compound	space group	system	theory	remark	result	observed
diamond-cubic Ge	Fd-3m	-	HSE	-	calculated lowest direct bandgap 0.305 eV	-
HfTiFe2H2	Amm2	-	r²SCAN	doubtful	DOS within ~0.2 eV of EF 0.564 states/eV per atom; spin polarisation in the vicinity of the Fermi level -38.74 %; largest on-site spin moment 1.800 Bohr magnetons	-
Au3In4Sn2	P-3m1	P-3m1-ordered, unlike-pair fraction 67%	TPSS	-	DOS within ~0.2 eV of EF 0.359 states/eV per atom; total energy with respect to the P3m1-ordered phase -0.488 meV atom⁻¹	-
ordered In0.75Al0.25N	Pm	-	SevenNet-0 (machine-learned potential)	-	volume 14.6 Å³ per atom	-
PbSnCl6	Pmma	-	LDA	-	volume 26.1 Å³ per atom	-
rhombohedral Sb	-	ε_[11-20] = -1%, uniaxial	MS2	-	calculated band gap 0.00 eV	unstrained Sb (amorphous): band gap 0.1 eV
Rb2GeSe3	C2/m	ε_[001] = -0.8%, uniaxial	GGA-PBEsol	-	maximum distance from Se to its first-shell neighbors 2.441 Å; mean transverse strain ε_trans 0.163 %	-
Ti2VS4Se2	P3m1	(0001) plane strained biaxially by -1%	LDA	-	DOS within ~0.2 eV of EF 0.481 states/eV per atom; spin polarisation in the vicinity of the Fermi level 2.09 %; largest on-site spin moment 0.426 Bohr magnetons	-
chalcopyrite ZnSiP2	I-42d	-	GGA-PBE	doubtful	electron effective mass m* 0.36 m₀	electron mass 0.11 m_e
Au4Cu5Sn3	P3m1	-	r²SCAN	doubtful: it includes the strain energy of another functional's geometry	E_f 0.08 eV per atom	-
Hf2Zr3TaN6	P3m1	(0001) in-plane biaxial strain of -4.5%, no out-of-plane cell relaxation	GGA-PBE	-	DOS within ~0.4 eV of EF 0.297 states/eV per atom; energy relative to the unstrained structure 107.6 meV atom⁻¹; mean in-plane stress (negative in compression) -35.90 GPa	-
MgTa11Si8	P4/m	-	optB88-vdW	-	DOS within ~0.4 eV of EF 0.369 states/eV per atom	-
LuF3	P-3m1	[1-100], [11-20] shear strain component = +3%	PBE0@PBE	-	calculated band gap 10.73 eV	-
MnAs2O6	P-31m	-2.4% uniaxial strain along [11-20]	GGA-PBE	-	largest on-site spin moment 4.518 Bohr magnetons; energy relative to the unstrained structure 5.132 meV atom⁻¹; uniaxial stress σ (positive in tension) -6.086 GPa	-
CdSiO3	R-3c	on the lattice of MgSiO3	GGA-PBE	without LO-TO splitting	highest Γ-point phonon frequency 911 1/cm	-
NbOTe	Pmn2_1	at 5 gigapascals	GGA-PBEsol	-	maximum distance from O to its first-shell neighbors 2.038 Å; relative volume variation -3.921 %	-
ordered SnS1.75Se0.25	R3m	(0001) in-plane biaxial strain of +3.6%, no out-of-plane cell relaxation	PW91	doubtful	reciprocal of the direction-averaged inverse hole effective mass 0.870 m₀	-
pyrite-type MgTe2	Pa-3	+1.5% biaxial strain in the (111) plane	MACE-MPA-0 (machine-learned potential)	-	volume 30.5 Å³ per atom	unstrained MgTe2 (Pa-3): volume 28.89 Å³/atom (diffraction)
MnFe4Pd2Ni3	P4mm	ε_[100] = +2.25%, uniaxial	PET-OMat-S (machine-learned potential)	-	energy relative to the unstrained structure 3.677 meV atom⁻¹; uniaxial stress σ (positive in tension) 3.333 GPa	-
ordered Sn0.5Si0.5SSe	-	2D slab, both in-plane lattice constants changed by -1.2%	GGA-PBEsol	-	mean distance to the closest neighbouring atom 2.419 Å; thickness excluding van der Waals radii 2.980 Å; minimum first-shell distance around Sn 2.547 Å; maximum distance from Sn to its first-shell neighbors 2.636 Å	-
Cu2AgIn	F-43m	-	PET-OMat-S (machine-learned potential)	-	lowest optical-branch frequency at the BZ center (negative for an imaginary mode) 104.1 1/cm	-
Ca6PAsCl6	P4/mmm	-	GGA-PBE	-	E_f -2.03 eV per atom	-
MgCuZnO3	P3m1	fixed MgCdZnO3 cell	GGA-PBE	-	calculated band gap 0.00 eV	-
ordered In0.75Ga0.25Se	P3m1	-	MACE-MPA-0+D3(BJ) (machine-learned potential)	-	E_f -0.51 eV per atom	-